Computed values

Q: What does DFT-PBEsol give for hexagonal Ti₅Nb (P6̄2m) (remark: without LO-TO splitting)?
A: The highest phonon wavenumber at q = 0 (without LO–TO splitting) is 273 cm^-1.

Task: estimate the DFT-r2SCAN result for CsAuZnTe2 (Cmme) (remark: doubtful).
Answer: CBM effective mass 0.31 m_0

Task: estimate the PET-OMAD-S (machine-learned potential) result for monoclinic Mg₂BeHgZn₂S₆ (C2).
Answer: ΔHf -0.94 eV/atom

Q: What does DFT-r2SCAN give for scheelite-type strontium molybdate (I4₁/a) (biaxial ε∥ = -0.75%, (001) plane)?
A: The mean atomic volume is 14.5 A^3/atom.
Experimentally, unstrained SrMoO4 (I41/a) has a volume of 14.55 Å³/atom (diffraction).

Task: estimate the PET-OMAD-S (machine-learned potential) result for V3Ta2NbC6 (P-3m1).
Answer: bulk elastic modulus 293 GPa

Q: What does DFT-HSE06 give for Si2GeGa (Cm)?
A: The theoretical bandgap is 0.00 eV.

Task: estimate the DFT-r2SCAN result for tetragonal AlGaSe₅ (I4̄).
Answer: softest optical mode frequency at q = 0 (negative if unstable) 90.80 cm^-1, average ε∞ 8.649, mean long-wavelength refractive index 2.941 and double refraction (ne − no) -0.647

Q: What does PET-OMat-S (machine-learned potential) give for rhombohedral Ru₂AlCu (R3̄m)?
A: The softest optical mode frequency at q = 0 (negative if unstable) is 78.50 cm^-1.

Q: What does TASK give for tetragonal K₂Ba₂AsP (P4̄m2) (remark: doubtful)?
A: The hole effective mass (harmonic mean over directions) is 1.549 m_0.

Q: What does LAK give for monoclinic Y₃LuGa₂B₂ (Cm) (remark: doubtful: it includes the strain energy of another functional's geometry)?
A: The mixing energy relative to Y₃LuB₄ and Y₃LuGa₄ in the Cm structure is 206.1 meV atom⁻¹.

Q: What does r²SCAN+D3(BJ) give for triclinic CuAlCOCl₄ (P1̄) (+1% [100] uniaxial strain, lateral dimensions fixed) (remark: without LO-TO splitting)?
A: The highest phonon wavenumber at q = 0 (without LO–TO splitting) is 2167 cm^-1.

Task: estimate the DFT (LDA) result for tetragonal V₄CrMn (P4/mmm).
Answer: DOS within ~0.2 eV of EF 0.799 states/eV per atom

Task: estimate the PET-MAD-S 1.6 (machine-learned potential) result for rhombohedral ordered InP₀.₅As₀.₅ (R3m) (remark: without LO-TO splitting).
Answer: highest phonon wavenumber at q = 0 (without LO–TO splitting) 321 cm^-1

Q: What does SG4 give for orthorhombic Ag₂InSn (Amm2)?
A: The ΔHf is -0.05 eV/atom.

Q: What does DFT-PBEsol give for tetragonal MgCo₂P₂ (I4/mmm)?
A: The ΔHf is -0.71 eV/atom.

Task: estimate the optB88-vdW result for orthorhombic TaAl₂ (Pmmn).
Answer: DOS within ~0.2 eV of EF 0.507 states/eV per atom

Q: What does DFT-PBEsol give for InB3Sb2As2 (R3m)?
A: The DOS within ~0.2 eV of EF is 0.162 states/eV per atom, the Voigt–Reuss–Hill shear modulus is 41.93 GPa, the Hill Young's modulus EH is 108.1 GPa, the c11 is 140.1 GPa, the c12 is 43.08 GPa and the c13 is 55.36 GPa.

Task: estimate the DFT-r2SCAN result for trigonal MgZn₂O₃ (P3m1) (biaxial ε∥ = +1.5%, (0001) plane).
Answer: length of lattice vector a 3.276 Å, cell parameter along the c axis 7.787 Å, mass per unit volume 4.660 g cm⁻³, mean nearest-neighbour distance 1.979 Å, min. O–1NN distance 1.976 Å and longest O–neighbour distance in the first coordination sphere 1.996 Å

Task: estimate the DFT-r2SCAN result for monoclinic In₆SbPTe₄ (C2/m) (remark: without LO-TO splitting).
Answer: highest phonon wavenumber at q = 0 (without LO–TO splitting) 197 cm^-1

Task: estimate the DFT-PBEsol result for rhombohedral Pt₃Au₂ (R3̄m) (shear strain of +4.5% between the [112̄0] and [0001] directions).
Answer: DOS within ~0.2 eV of EF 0.982 states/eV per atom, strain energy Es 3.339 meV atom⁻¹ and shearing stress (τ) 1.526 GPa

Task: estimate the PBEsol+D3(BJ) result for rhombohedral In₇P₂As₃Sb₂ (R3m) (remark: doubtful: it includes the strain energy of another functional's geometry).
Answer: ΔHf -0.05 eV/atom

Task: estimate the TASK result for Sn3STe3Se2 (P1).
Answer: DOS within ~0.4 eV of EF 0.387 states/eV per atom

Task: estimate the rVV10 result for α-MgCl2 (R-3m).
Answer: mean atomic volume 22.3 A^3/atom
In experiments on MgCl2 (R-3m), the volume is 21.88 Å³/atom (diffraction).

Task: estimate the HSE12s result for HfPtPd2 (P4/mmm).
Answer: DOS within ~0.2 eV of EF 0.119 states/eV per atom